Zr4CdAlC2 [P-6m2], -0.75% biaxial strain in the (0001) plane / DFT (PBE) / unit cell dimension a 3.296 Å / c-axis lattice parameter 15.02 Å / density ρ 6.207 g cm⁻³ / average nearest-neighbor distance 2.495 Å / minimum first-shell coordination distance d_min of Cd 3.219 Å / maximum distance from Cd to its first-shell neighbors 3.296 Å
Pb3Si5 [Amm2], +2.4% shear strain between [001] and [010] / PET-OMAD-S (machine-learned potential) / E_strained − E_unstrained 0.928 meV atom⁻¹ / shearing stress (τ) 0.534 GPa
NiCu7In4 [P-3m1], at 4 GPa / DFT (PBEsol) / near-Fermi-level density of states (DOS, window half-width ≈ 0.4 eV) 0.257 states/eV per atom
TaNb2N3 [Amm2], +4.5% uniaxial strain along [010], other dimensions held / DFT (PBEsol) / average nearest-neighbor distance 2.222 Å / minimum first-shell coordination distance d_min of N 2.204 Å / maximum distance from N to its first-shell neighbors 2.265 Å
h-WO3 [P6/mmm], at 3 GPa / DFT (PBEsol) / unit cell dimension a 7.365 Å / c-axis lattice parameter 3.792 Å / density ρ 6.484 g cm⁻³ / average nearest-neighbor distance 1.897 Å / minimum first-shell coordination distance d_min of W 1.896 Å / maximum distance from W to its first-shell neighbors 1.899 Å; vs lab value: WO3 (P21/c) at ambient pressure: density 7.16 g/cm³ (crystalline, approximate); WO3 (P6/mmm) at ambient pressure: a = 7.298, c = 3.899 Å (diffraction)
KLiSnN2 [P-4m2], +1% biaxial strain in the (100) plane / PET-OMat-S (machine-learned potential) / E_strained − E_unstrained 1.199 meV atom⁻¹ / average in-plane stress (tensile positive) 1.070 GPa
BaSrRu2O6 [Imm2], +2.4% biaxial strain in the (001) plane, other dimensions held / DFT (PBE) / net magnetic moment μ 0.4 μ_B/atom
Ca2TiSnO6 [P4/mmm] / rigid-ion Morse (force field) (remark: without LO-TO splitting) / highest optical phonon frequency at Γ 836 1/cm
BVO4 [I-4], +1.6% uniaxial strain along [110], other dimensions held / DFT (PBEsol) / electron band mass 2.56 m_e
rock-salt ZrC / DFT (PBE) / volume per atom 13 Å³ per atom; vs lab value: volume 12.98 Å³/atom (298 K, diffraction)
ScGaO3 [R32] / DFT (PBE) / lowest zone-center optical phonon frequency (negative if imaginary) 157.8 1/cm
WMoS4, sheet, +1.6% uniaxial strain along a shortest lattice vector / revPBE / ionization energy 5.7 eV